DFT results

[DFT (r2SCAN)] orthorhombic Rh₃Fe₂Y₂B₄ [Fmmm]: volume = 13.2 Å³/atom
[r²SCAN+rVV10] monoclinic RbHI₃ [C2/m]: volume = 42.5 Å³/atom
[r²SCAN+rVV10] monoclinic BaTlCs₂Br₆ [P2₁/c]: volume = 40.5 Å³/atom
[DFT (r2SCAN)] orthorhombic Na₂S₅ [Pba2]: volume = 22.8 Å³/atom; vs measured: Na2S5 (Pnma): volume 23.19 Å³/atom (diffraction)
[r²SCAN+rVV10] triclinic C₁₀H₁₆N₆O₄S [P-1]: volume = 8.8 Å³/atom
[DFT (r2SCAN)] orthorhombic Cr₂TaSi₆ [C222]: volume = 12.7 Å³/atom
[r²SCAN+rVV10] monoclinic ZrI₄ [C2/c]: volume = 40.7 Å³/atom
[DFT (r2SCAN)] La3Cu3In [Cmcm]: volume = 24.1 Å³/atom
[DFT (r2SCAN)] rhombohedral ZrTm₃Li₃S₈ [R-3m]: volume = 20.8 Å³/atom
[r²SCAN+rVV10] rhombohedral NdCe₃Cs₄S₈ [R-3m]: volume = 31.3 Å³/atom
[DFT (r2SCAN)] hexagonal GaAu₂Sc [P6₃/mmc]: volume = 18.4 Å³/atom
[r²SCAN+rVV10] rhombohedral Mg₂AsI [R-3m]: volume = 24.7 Å³/atom
[DFT (r2SCAN)] Sr2Au6ZnSi [R-3m]: volume = 22.7 Å³/atom
[DFT (r2SCAN)] Cu2RhTeO6 [P-1]: volume = 12.3 Å³/atom
[DFT (r2SCAN)] Mg14ZnAlO16 [Pmmm]: volume = 9.5 Å³/atom
[DFT (r2SCAN)] orthorhombic AuPt₆Pd₅ [Immm]: volume = 15.3 Å³/atom
[r²SCAN+rVV10] trigonal TiMnBa₂Se₆ [P-3m1]: volume = 25.4 Å³/atom
[r²SCAN+rVV10] Sr6Bi2AsS [P21/c]: volume = 36.5 Å³/atom
[r²SCAN+rVV10] monoclinic C₆H₁₁NO [C2/c]: volume = 8.0 Å³/atom; vs measured: volume 8.73 Å³/atom (diffraction)
[r²SCAN+rVV10] monoclinic C₉H₇ClN₂S₂ [P2₁]: volume = 11.9 Å³/atom; vs measured: volume 12.81 Å³/atom (298 K, diffraction)
[r²SCAN+rVV10] triclinic NaAu(CN₃S₂)₂·3H₂O [P-1]: volume = 13.1 Å³/atom; vs measured: volume 13.53 Å³/atom (90 K, diffraction)
[DFT (r2SCAN)] monoclinic BiSr₂Rb₃O₆ [C2/m]: volume = 18.4 Å³/atom
[DFT (r2SCAN)] tetragonal AlZnPtNi [P4mm]: volume = 13.0 Å³/atom
[DFT (r2SCAN)] hexagonal TlZnGd [P6₃/mmc]: volume = 23.2 Å³/atom
[DFT (r2SCAN)] PdSi2 [Fm-3m]: volume = 16.0 Å³/atom
[DFT (r2SCAN)] orthorhombic In₂ZnAu₈ [Immm]: volume = 18.8 Å³/atom
[DFT (r2SCAN)] orthorhombic Sc₃SiC [Cmcm]: volume = 17.3 Å³/atom
[DFT (r2SCAN)] hexagonal Re₄Hf₉Si [P6₃/mmc]: volume = 19.5 Å³/atom
[DFT (r2SCAN)] Sr2YAsO6 [Fm-3m]: volume = 13.0 Å³/atom
[DFT (r2SCAN)] orthorhombic InAgCsF₆ [Imma]: volume = 18.8 Å³/atom
[DFT (r2SCAN)] trigonal Rh₁₂Sr₂P₇ [P-3]: volume = 14.7 Å³/atom
[r²SCAN+rVV10] tetragonal K₂CsAsS₄ [I-42m]: volume = 32.7 Å³/atom